Calculated properties

compound; space group; system; theory; remark; result; experiment
tetragonal CoPdPt2; P4/mmm; -; EAM (force field); -; "arithmetic mean of the Voigt and Reuss shear moduli 76.53 GPa; Young's modulus E in the Hill approximation 209.8 GPa; C11 333.6 GPa; C12 233.9 GPa; C13 239.8 GPa; C33 342.4 GPa"; -
monoclinic PbSeTeZn; P2/m; -; PET-OMat-S (machine-learned potential); -; wavenumber of the lowest-lying optical phonon at the Brillouin zone centre (negative if imaginary) -89.37 cm⁻¹; -
cubic NiPt3Si8; Pm-3m; (110)-plane biaxial strain: +2.4%, cell clamped out of plane; DFT (r2SCAN); doubtful; "refractive index n (λ = 589 nm) 3.646; extinction coefficient at 589 nm 1.858"; -
rhombohedral Al5AsIn2P6; R3m; -; PET-OMAD-S (machine-learned potential); without LO-TO splitting; highest optical phonon frequency at Γ 457 cm⁻¹; -
tetragonal BCaLiN2; I-4m2; -; DFT (PBEsol); -; "C33 95.17 GPa; C44 5.34 GPa; ν (Hill average) 0.412; speed of sound (longitudinal, polycrystalline) 6.696 km s⁻¹; aggregate shear-wave velocity VS 2.586 km s⁻¹; θD^el 347.1 K"; -
orthorhombic carbon disulphide (CS2); Pnma; -; HSE06+D3; -; theoretical minimum vertical band gap 4.337 eV; -
FeIn3; P42/mnm; on the lattice of RuIn3; SevenNet-0 (machine-learned potential); -; B0 30 GPa; -
monoclinic AsLa3S3; P21/m; +1.6% [001] uniaxial strain; hybrid DFT (HSE06); -; "a-axis lattice constant 8.123 Å; lattice parameter b 4.319 Å; c-axis lattice parameter 11.86 Å; theoretical density 4.779 g/cm^3; average nearest-neighbor distance 2.859 Å; distance from lanthanum to the closest atom in its first coordination shell 2.754 Å"; -
tetragonal Ni6SiTa; P4/mmm; in the unit cell of TaNi6Ga; DFT (PBEsol); -; DOS within ~0.2 eV of EF 0.537 states/eV per atom; -
monoclinic Br2Cl2H2LiRb; C2; -; hybrid DFT (HSE06); -; "a-axis lattice constant 10.53 Å; lattice parameter b 8.282 Å; c-axis lattice parameter 5.910 Å; theoretical density 2.506 g/cm^3; average nearest-neighbor distance 1.932 Å; β angle of the conventional unit cell 123.3 degrees"; -
orthorhombic As2PbSb2SnZn2; Fmm2; -; DFT (r2SCAN); -; V/N 29.1 Å^3/atom; -
Co3Ni; R-3m; +1.5% biaxial strain in the (0001) plane; DFT (PBEsol); -; theoretical band gap Eg 0.00 eV; -
orthorhombic Co2PuSi2; Fmmm; +2.25% [100] uniaxial strain; MS-PBEl; doubtful; net spin moment 1.03 μB per atom; -
KScSe2; P3m1; -; DFT (r2SCAN); doubtful; average electron effective mass 1.06 m_e; -
orthorhombic Cu2NiSe4Si; Pmn21; -; hybrid DFT (HSE06); -; net spin moment 0.25 μB per atom; -
LaCuO3; R-3c; -1% uniaxial strain along [0001]; DFT (PBEsol); -; V/N 11.3 Å^3/atom; unstrained LaCuO3 (R-3c): volume = 11.54 Å³/atom (diffraction)
monoclinic Pb5S6Sn; P2/m; at a pressure of 1.5 GPa; BEEF-vdW; -; V/N 26.7 Å^3/atom; -
orthorhombic Hf3Ir6TiY2; Immm; -; TASK; -; theoretical band gap Eg 0.00 eV; -
CoNiFe6; Cmmm; -; DFT (r2SCAN); -; net spin moment 2.32 μB per atom; -
trigonal AlAs2Ga2N; P3m1; -; PET-OMat-S (machine-learned potential); -; formation energy per atom -0.19 eV per atom; -
trigonal HfS6Sn2; P-31m; -; HSEsol; -; theoretical minimum vertical band gap 1.645 eV; -
tetragonal BaCoP2V; I-4m2; at a pressure of 3 GPa; DFT (r2SCAN); -; V/N 18.6 Å^3/atom; -
trigonal Ge5SSe5Te4; P3m1; -; HSE06+D3(BJ); -; DOS within ~0.4 eV of EF 0.345 states/eV per atom; -
tetragonal Bi2OSr4; I4/mmm; -; vdW-DF-C09; -; theoretical band gap Eg 0.94 eV; -